According to SevenNet-0 (machine-learned potential), tetragonal NiPdFeMn (No. 99) has a bulk modulus of 92 GPa.
According to PET-OMat-S (machine-learned potential), CoIrSi4 (R-3m) has a bulk modulus of 162 GPa.
At the DFT (PBEsol) level, Pt3N (P6322) shows a bulk modulus of 262 GPa.
According to GFN1-xTB (tight binding), cubic BiTe (No. 225) has a bulk modulus of 98 GPa.
According to SevenNet-0 (machine-learned potential), Ti4TaCN4 (Imm2) has a bulk modulus of 284 GPa.
At the MACE-MPA-0 (machine-learned potential) level, YAl4N5 (C2/m) shows a bulk modulus of 158 GPa.
At the MACE-MPA-0 (machine-learned potential) level, hexagonal CuAgEu$_{2}$Sb$_{2}$ (No. 187) shows a bulk modulus of 52 GPa.
At the DFT (PBEsol) level, cubic Laves phase Al$_{2}$Lu (No. 227) shows a bulk modulus of 89 GPa.
At the DFT (PBEsol) level, orthorhombic Al$_{2}$GaAs$_{3}$ (No. 44) shows a bulk modulus of 71 GPa.
At the PET-OMat-S (machine-learned potential) level, trigonal AlGaInSb$_{3}$ (No. 156) shows a bulk modulus of 42 GPa.
At the PET-OMat-S (machine-learned potential) level, tetragonal HgMnS$_{2}$ (No. 115) (remark: not the ground state) shows a bulk modulus of 54 GPa.
At the PET-OMAD-S (machine-learned potential) level, monoclinic ordered InP$_{0.8}$As$_{0.2}$ (No. 8) shows a bulk modulus of 63 GPa.
At the SevenNet-0 (machine-learned potential) level, tetragonal BiTh$_{2}$PTe$_{2}$ (No. 115) shows a bulk modulus of 71 GPa.
At the DFT-LDA level, cubic BiLi$_{3}$ (No. 225) shows a bulk modulus of 33 GPa.
At the SevenNet-0 (machine-learned potential) level, monoclinic ordered Ga$_{1.5}$Al$_{0.5}$AsBi (No. 8) shows a bulk modulus of 42 GPa.
According to PET-OMAD-S (machine-learned potential), monoclinic ordered Hf$_{0.25}$Ti$_{0.75}$Si$_{0.75}$Ge$_{0.25}$ (No. 6) has a bulk modulus of 141 GPa.
According to DFT (PBEsol), orthorhombic HfSi (No. 65) (with the lattice vectors of TiSi) has a bulk modulus of 265 GPa.
According to PBEsol+SOC, Mg3Sb2 (P-3m1) (on the lattice of Mg3Bi2) has a bulk modulus of 32 GPa. Experiment gives unstrained Mg3Sb2 (P-3m1) a bulk modulus of 36.4 GPa (resonant ultrasound spectroscopy).
At the PET-OMat-S (machine-learned potential) level, orthorhombic Ga$_{3}$PSb$_{2}$ (No. 44) shows a bulk modulus of 51 GPa.
At the DFT-LDA level, cubic WNb (No. 221) shows a bulk modulus of 265 GPa.
At the PET-OMat-S (machine-learned potential) level, rock-salt SnAs (Fm-3m) shows a bulk modulus of 66 GPa.
At the PET-MAD-S 1.6 (machine-learned potential) level, rhombohedral WAlN$_{2}$ (No. 166) shows a bulk modulus of 329 GPa.
According to GFN1-xTB (tight binding), Ga4Al3P7 (R3m) has a bulk modulus of 69 GPa.
According to PET-MAD-S 1.6 (machine-learned potential), tetragonal TlMg$_{2}$Sr (No. 123) (remark: doubtful: it relaxed to a cell whose proportions differ from the given one's by over 8%) has a bulk modulus of 29 GPa.